Simulation summary

At the r2SCAN meta-GGA level, Mn3Al5 (space group I-42d) shows a net magnetic moment μ of 0.0 Bohr magnetons per atom.
At the r2SCAN+U+rVV10 level, the (0001) surface of hexagonal FeInO3 (space group P63/mmc) (remark: may be polar) shows a surface energy γ of 1.7 J/m^2.
At the r2SCAN meta-GGA level, TcNi2B2 (space group C2/m) shows a net magnetic moment μ of 0.0 Bohr magnetons per atom.
At the r2SCAN+U level, Ni2FeCrO5 (space group C2/m) shows an energy advantage of parallel spin alignment over the best alternative arrangement of -110 meV per magnetic atom.
According to r2SCAN+U, Fe5In3O12 (space group P-31m) has a bulk elastic modulus of 190 GPa.
According to AMSET (on r2SCAN's bands), LiCd2InTe4 (space group Pmn21) (light: lamp, lifetime: 1, gap: HSE06, bands: semilocal) has a μn in the cell of 239.2 cm²/(V s) and a μp in the cell of 25.9 cm²/(V s).
At the r2SCAN meta-GGA level, Co2Ga3 (space group I4/mmm) (remark: the magnetic order is undecided) shows a net magnetic moment μ of 0.3 Bohr magnetons per atom.
According to DFT (PBEsol), V2Mn2C3 (space group R-3m) has a bulk elastic modulus of 262 GPa.
At the r2SCAN meta-GGA level, the (20-3) face of Be4Ga2Ge3SiN10 (space group P21) shows a surface energy γ of 1.6 J/m^2.
At the r2SCAN+U level, Ca3V2O7 (space group Cmc21) shows a volume per atom of 11 Å³/atom.
According to HSE06 hybrid DFT, BaAu2S2 (space group I41/amd) has a computed minimum direct band gap of 2.56 eV. Experiment gives it a band gap of 2.49 eV.
At the r2SCAN meta-GGA level, Ba5CuC2O2 (space group Cm) (remark: the magnetic order is undecided) shows a net magnetic moment μ of 0.0 Bohr magnetons per atom.
According to r2SCAN meta-GGA, the (110) face of FeGa (space group P4/mmm) has a workfunction of 4.5 eV.
According to r2SCAN+U, MnFeF5 (space group P-1) has a net magnetic moment μ of 0.0 Bohr magnetons per atom.
At the r2SCAN+rVV10 level, NbSbSe4 (space group P2/m) shows a volume per atom of 25 Å³/atom.
At the r2SCAN meta-GGA level, Fe2Pt (space group I4/mmm) shows a mass density of 12.83 g cm⁻³, an energy relative to competing phases of 51 meV per atom, a cohesive energy of 5.20 eV atom⁻¹ and a DOS at the Fermi level of 0.86 per eV per atom.
At the r2SCAN meta-GGA level, Zn2Fe6S11 (space group C2) shows a ΔHf of -0.6 eV atom⁻¹.
According to r2SCAN meta-GGA, Ca3HfO5 (space group C2/m) has a mass density of 4.79 g cm⁻³, an energy relative to competing phases of 72 meV per atom and a cohesive energy of 6.37 eV atom⁻¹.
According to r2SCAN+rVV10, Nb2SiO7 (space group C2) has a mass density of 4.50 g cm⁻³, an energy relative to competing phases of 47 meV per atom and a cohesive energy of 6.75 eV atom⁻¹.
At the r2SCAN+U level, YMnO2(BO3) (space group Pmmn) shows a mass density of 3.81 g cm⁻³ and an energy relative to competing phases of 235 meV per atom.
According to r2SCAN meta-GGA, Fe9Rh4Pd3 (space group Pm-3m) has a max. atomic moment of 3.33 μB, a Js of 1.82 T, an abs((N_↑ − N_↓)/(N_↑ + N_↓)) at EF of 78 % and an energy advantage of parallel spin alignment over the best alternative arrangement of 15 meV per magnetic atom.
According to HSE06+D3, PtN2O7 (space group P-1) has a net magnetic moment μ of 0.0 Bohr magnetons per atom.
According to r2SCANh, Sr27Se20S6 (space group R-3m) has a net magnetic moment μ of 0.0 Bohr magnetons per atom.
According to r2SCAN+U+rVV10, LiCrSi2O6 (space group C2/c) has a bulk elastic modulus of 137 GPa.
At the r2SCAN meta-GGA level, Ti2MnFeRuCu (space group P4/nmm) shows a computed bandgap of 0.0 eV.
According to r2SCAN+rVV10, TiSe2 (space group P-31m) has a volume per atom of 22 Å³/atom. As measured, TiSe2 (P-3m1) has a volume of 21.60 Å³/atom (diffraction).
According to PET-MAD, harmonic, on a structure that the potential relaxed and DFT didn't, NiB8 (space group P-1) has a lowest zone-center optical phonon frequency (MLIP, imaginary shown as negative) of 45 cm^-1, a MLIP highest zone-center phonon frequency without the non-analytical correction of 996 cm^-1, a lowest cell-doubling zone-boundary phonon frequency (MLIP, imaginary modes shown as negative) of -107 cm^-1, an imaginary soft-mode frequency from an ML potential (most negative value, 0 if none) of -107 cm^-1 and an upper limit of the phonon spectrum predicted by an ML potential of 1016 cm^-1.
At the r2SCAN meta-GGA level, Fe5N (space group Pmma) shows a max. atomic moment of 3.12 μB, a Js of 2.37 T, an abs((N_↑ − N_↓)/(N_↑ + N_↓)) at EF of 49 % and an energy advantage of parallel spin alignment over the best alternative arrangement of 16 meV per magnetic atom.
At the r2SCAN+rVV10, by a search for non-collinear orders level, Bi2MnTe4 (space group R-3m) shows a net magnetic moment (non-collinear calculation) of 0.00 μB per formula unit.
According to DFT (PBEsol), Ti2VGa (space group Cmcm) has a volume per atom of 15 Å³/atom.
According to r2SCAN+U+rVV10, simple hexagonal Sn has a volume per atom of 27 Å³/atom. Measurements on Sn (I41/amd) find a volume of 27.06 Å³/atom (298 K, diffraction).
According to HSE06 hybrid DFT, Ti2ON2 (space group P1) has a computed minimum direct band gap of 2.14 eV, a mass density of 4.48 g cm⁻³ and an energy relative to competing phases of 70 meV per atom.